formula  symmetry  case  functional  remark  result  expt.
orthorhombic HfMoO4 (hafnium molybdenum oxide)  No. 65  -  DFT (r2SCAN)  -  near-Fermi-level density of states (DOS, window half-width ≈ 0.2 eV) 0.235 states/eV per atom; degree of spin polarisation around E_F 100 %; highest spin moment of any atom 1.342 Bohr magnetons  -
trigonal CsPbInCl6 (cesium lead indium chloride)  No. 149  -  DFT (PBEsol)  -  K_0 13 GPa  -
La6Ru2Zn  C2/m  (010) surface, 5.2 Å film  DFT (r2SCAN)  -  specific surface energy 0.57 J m-2  -
rhombohedral Ga4Al2PAs5  No. 146  -  HSE12s  -  calculated band gap 1.72 eV  -
rhombohedral SrCa2Zn2Si2 (strontium calcium zinc silicide)  No. 166  (11-20) surface, 10.4 Å film  r2SCAN+SOC  -  near-Fermi-level density of states (DOS, window half-width ≈ 0.2 eV) 0.538 states/eV per atom  -
Hg2SiS4  I-42m  (101) surface, 15.1 Å film  hybrid DFT (HSE06)  -  E_vac − E_CBM 4.39 eV  -
orthorhombic YSc2Hf3Ir6 intermetallic  No. 71  -  DFT (r2SCAN)  -  near-Fermi-level density of states (DOS, window half-width ≈ 0.4 eV) 0.532 states/eV per atom; Hill shear modulus 68.75 GPa; VRH-averaged elastic modulus E 184.0 GPa; mixing enthalpy with respect to I4/mmm ScHfIr2 and I4/mmm YHfIr2 5.280 meV/atom; ν_H 0.339; aggregate compressional wave velocity V_P 4.365 km s⁻¹  -
trigonal CsZnInCl6 (cesium zinc indium chloride)  No. 149  -  hybrid DFT (HSE06)  -  calculated largest gap near E_F 5.224 eV; calculated HOMO-LUMO energy gap ΔE_HL 5.224 eV  -
NbCoAl  I4mm  Mn substituting for Nb, 1 in 9  DFT (PBEsol)  -  near-Fermi-level density of states (DOS, window half-width ≈ 0.4 eV) 0.792 states/eV per atom; degree of spin polarisation around E_F -2.51 %; total spin moment m_s of the cell 0.466 Bohr magnetons; highest spin moment of any atom 1.274 Bohr magnetons  -
monoclinic Hf5C4N  No. 12  neutral N-on-C antisite defect (site 2 of 2), 30-atom cell, from the pure elements  BEEF-vdW  doubtful: it includes the strain energy of another functional's geometry  defect formation energy -1.57 eV  -
orthorhombic LuAlSi (lutetium aluminum silicide)  No. 63  (100) surface, 7.9 Å film  N12  doubtful: it includes the strain energy of another functional's geometry  specific surface energy 1.70 J m-2  -
orthorhombic TaPd3 intermetallic  No. 59  -  optB88-vdW  doubtful: it includes the strain energy of another functional's geometry  formation energy per atom -0.46 eV per atom  TaPd3 (I4/mmm): formation enthalpy -144.4 kJ/mol, or -0.3742 eV/atom (direct synthesis calorimetry at 1473 K)
tetragonal BaMgAu2Ga intermetallic  No. 119  Ag incorporated on the Au sublattice, 1 in 10  r2SCAN+SOC  doubtful: it includes the strain energy of another functional's geometry  energy of substitution 1.02 eV  -
tetragonal CoPt intermetallic  No. 129  (100) surface, 10.7 Å film  HSE12s  -  calculated band gap 0.00 eV  bulk CoPt (P4/mmm): band gap 0 eV (metallic, no gap)
trigonal CsSnSb (cesium tin antimonide)  No. 156  Se incorporated on the Sb sublattice, 1 in 9  DFT (r2SCAN)  doubtful  total spin moment m_s of the cell 0.489 Bohr magnetons; highest spin moment of any atom 0.035 Bohr magnetons  -
Zn7Se5Te2  R3m  Cl substituting for Se (site 2 of 5), 1 in 15  DFT (r2SCAN)  -  energy of substitution 1.32 eV  -
RbCrSe2  R3m  (11-20) surface, 3.8 Å film  BLYP  -  calculated band gap 0.00 eV  -
monoclinic CaOCl  No. 12  -  rVV10  -  frequency of the lowest Γ-point optical mode (negative values denote imaginary frequencies) 95.72 cm⁻¹  -
LaAuZn2In  I-4m2  (100) surface, 6.5 Å film  hybrid DFT (HSE06)  doubtful: it includes the strain energy of another functional's geometry  specific surface energy 0.99 J m-2  -
monoclinic Cu2HgSnSSe3  No. 8  Cl incorporated on the Se sublattice (site 1 of 2), 1 in 12  PET-MAD-S 1.6 (machine-learned potential)  -  energy of substitution -0.06 eV  -
tetragonal Zr5TaZn4 intermetallic  No. 123  (110) surface, 4.7 Å film  MACE-MPA-0 (machine-learned potential)  -  specific surface energy 1.51 J m-2  -
tetragonal Y3Cu2Al intermetallic  No. 123  neutral Y vacancy defect (14-fold site), 24-atom cell  DFT (PBEsol)  -  near-Fermi-level density of states (DOS, window half-width ≈ 0.4 eV) 0.705 states/eV per atom  -
B2 ruthenium monosilicide  -  Ti incorporated on the Si sublattice, 1 in 16  DFT (r2SCAN)  -  near-Fermi-level density of states (DOS, window half-width ≈ 0.4 eV) 0.149 states/eV per atom  -
CaPdBi  -  (100) film, about 11 Å thick (on the ordered crystal's own axes), with Zn for the outermost Bi  DFT (PBEsol)  -  electron work function 3.57 eV  -